compound & symmetry & system & experiment & theory & result \\
\hline
Ba(IO₃)₂ (barium iodate) & Pbcn & - & - & r²SCAN+rVV10 & maximum M2 (longitudinal acoustic mode) 79.74 10⁻¹⁵ s³/kg; maximum Brillouin figure of merit n⁷p²/(ρv) 1457.4 10⁻⁹ m² s/kg; pressure derivative of the average refractive index (dn/dP) 31.90 10⁻³ per GPa; highest photoelastic stress coefficient 21.5 per TPa \\
CsCl-type CaPd(111) slab & Pm-3m & - & - & DFT (r2SCAN) & WF 3.10 eV \\
YSi₃ & I4/mmm & - & - & isotropic Eliashberg theory in r²SCAN & superconducting Tc within the isotropic approximation to Eliashberg theory 3.6 K \\
LiTiPdIn & F-43m & - & - & DFT (r2SCAN) & mean atomic volume 15.9 Å^3/atom \\
TmPd2Sn & Fm-3m & (331) surface & - & DFT (r2SCAN) & WF 3.42 eV \\
KF (potassium fluoride) & P6₃/mmc & (10-12) facet & - & DFT (r2SCAN) & γ_surf 0.36 J/m^2 \\
MgCdCl₄ & P2/m & - & - & HSE06+D3 & magnetic moment 0.00 μ_B/atom \\
PdSiSe₃(001) slab & C2/m & - & - & r²SCAN+rVV10 & γ_surf 0.16 J/m^2 \\
LaAuSc2Te6 & Cmc21 & - & - & DFT (r2SCAN) & magnetic moment 0.00 μ_B/atom \\
LiTi₅C₄O₂ & P-3m1 & - & - & DFT (r2SCAN) & bulk elastic modulus 202 GPa \\
W₂MnB₂ & P4/mbm & - & volume 10.58 Å³/atom (diffraction) & DFT (r2SCAN) & mean atomic volume 10.6 Å^3/atom \\
Mg2HgSe3 & Cc & - & - & r²SCAN+rVV10 & mean atomic volume 26.9 Å^3/atom \\